First-principles data

We ran optB88-vdW on Ru2IrAg (space group Pmmm) and found that its density of states within about 0.2 eV of the Fermi level is 1.209 states/eV per atom and its mean Fermi velocity is 3.273 10⁵ m/s. We ran PBE0 on SrCaNBr (space group P3̄m1) and found that its theoretical smallest direct gap is 3.888 eV. We ran DFT-HSE06 on TiAuAl (space group P6̄m2) (remark: doubtful: it includes the strain energy of another functional's geometry) and found that its energy relative to the F-43m structure is -15.00 meV/atom. We ran DFT-HSE06 on ordered Sc₀.₈Ga₀.₂N (space group C2/m) and found that its theoretical smallest direct gap is 2.340 eV. We ran DFT-r2SCAN on Ba4BiP3O10 (space group P1) (remark: doubtful: this method may have relaxed the cell to another structure than the given one) and found that its volume is 17.7 Å³/atom. When TaAu (space group P2₁/m) (with the lattice vectors of VAu) is calculated with DFT-PBEsol, the mean Fermi velocity is 5.315 10⁵ m/s. We ran DFT-PBEsol on LaAlS₂ (space group Pmn2₁) and found that its formation energy is -1.53 eV/atom. We ran PET-MAD-S 1.6 (machine-learned potential) on zinc-blende ZnSe (space group F4̄3m) (ε_[111] = +1.5%, uniaxial) and found that its energy relative to the unstrained cell is 1.360 meV/atom and its uniaxial stress, positive in tension is 1.379 GPa. We ran rev-vdW-DF2 on CsCl-type RuAl (ε_[111] = -1.5%, uniaxial) and found that its density of states within about 0.2 eV of the Fermi level is 0.784 states/eV per atom, its mean Fermi velocity is 5.623 10⁵ m/s, its energy relative to the unstrained cell is 3.114 meV/atom and its uniaxial stress, positive in tension is -5.074 GPa. We ran WC on HfSiC₂ (space group P6₃mc) and found that its hole mass (harmonic mean over directions) is 0.378 m_e. We ran r2SCAN+D3(BJ) on AgZnScSe₃ (space group Cm) and found that its volume is 25.5 Å³/atom. We ran PBEsol+DMFT on VSe₂ (space group Pnma) (with the lattice vectors of HfSe₂) and found that its largest lasting moment of a d shell in the paramagnet is 1.469 μB, its largest instantaneous moment of a d shell is 2.256 μB and its mass enhancement of the quasiparticles is 2.910. We ran DFT-PBEsol on BaAg₂SeTe (space group P3m1) and found that its lowest optical phonon at the zone centre (negative if imaginary) is 30.69 cm⁻¹. When Hf₄PdCu (space group P4/mmm) is calculated with LAK, the formation energy is -0.28 eV/atom. When LiAlGe (space group F-43m) is calculated with DFT (LDA), the density of states within about 0.2 eV of the Fermi level is 0.030 states/eV per atom. We ran vdW-DF-cx on L12 FePd3 (space group Pm-3m) and found that its magnetic moment is 1.07 μB/atom. Experimentally, it has a saturation moment per atom of 1.1 μB (magnetic induction). We ran PET-OMat-S (machine-learned potential) on GaAl₄N₂P₃ (space group I4̄m2) and found that its shear modulus (Hill average) is 57.99 GPa, its Young's modulus (Hill average) is 147.3 GPa, its elastic constant C11 is 197.3 GPa, its elastic constant C12 is 51.47 GPa, its elastic constant C13 is 85.49 GPa and its elastic constant C33 is 129.8 GPa. When Mg2NiCu (space group Fm-3m) is calculated with optPBE-vdW, the volume is 14.9 Å³/atom. We ran DFT-PBEsol on Sc2S3 (space group Pbcn) and found that its volume is 19.9 Å³/atom. We ran DFT-PBEsol on Ni₂SiO₄ spinel (+1.6% (110) biaxial strain) and found that its magnetic moment is 0.57 μB/atom. We ran PBEsol+DMFT on Fe₂Ni₂Ga (space group R3̄m) and found that its largest lasting moment of a d shell in the paramagnet is 2.275 μB and its largest instantaneous moment of a d shell is 2.579 μB. We ran DFT-PBEsol on In₂Al₅N₄As₃ (space group Cm) and found that its transverse speed of sound in a polycrystal is 3.186 km/s and its elastic Debye temperature is 421.1 K. When Ba₂IrAgN (space group P4/mmm) is calculated with DFT-HSE06, the volume is 25.4 Å³/atom. When Sn₃C (space group R3̄m) is calculated with DFT-r2SCAN, the lowest optical phonon at the zone centre (negative if imaginary) is -25.66 cm⁻¹. We ran SevenNet-l3i5+D3(BJ) (machine-learned potential) on KSr₂AsO (space group P4/mmm) and found that its formation energy is -1.56 eV/atom. When ordered Hg₀.₂Zn₀.₈Te (space group I4̄m2) is calculated with DFT-PBEsol, the lowest optical phonon at the zone centre (negative if imaginary) is 25.04 cm⁻¹. We ran rVV10 on Pt₃SeS₃Te₂ (space group P3m1) (ε_biax = +2.4% in the (0001) plane, all other strains zero) and found that its density of states within about 0.2 eV of the Fermi level is 0.431 states/eV per atom, its energy relative to the unstrained cell is 15.71 meV/atom and its mean in-plane stress, positive in tension is 4.589 GPa. We ran DFT-r2SCAN on CaSO₂ (space group Aea2) and found that its hole mass (harmonic mean over directions) is 1.481 m_e and its highest zone-centre vibration of the computed cell is 838.6 cm⁻¹. We ran DFT-HSE06 on V5Pt (space group Cmmm) and found that its density of states within about 0.2 eV of the Fermi level is 0.598 states/eV per atom. When LaYAuPd (space group F4̄3m) is calculated with OFR2, the density of states within about 0.2 eV of the Fermi level is 0.761 states/eV per atom and the mean Fermi velocity is 4.614 10⁵ m/s. We ran rSCAN on YNi₄Si (space group Cmmm) (remark: doubtful: it includes the strain energy of another functional's geometry) and found that its formation energy is -0.60 eV/atom. We ran DFT-HSE06 on CoCuTi₂ (space group Imm2) and found that its lowest optical phonon at the zone centre (negative if imaginary) is 91.66 cm⁻¹.